First-principles data

compound & symmetry & system & functional & remark & result & measured \\
\hline
YPd2Si2 & I4/mmm & (100) surface, 8.2 Å film & HSE & - & calculated band gap 0.0 eV & bulk YPd2Si2 (I4/mmm): band gap 0 eV (a metal, no gap) \\
Hf3Ta2S3Se7 & P3m1 & I substituting for Se (site 4 of 7), 1 in 21 & r2SCAN+SOC & doubtful: it includes the strain energy of another functional's geometry & substitution energy 0.8 eV & - \\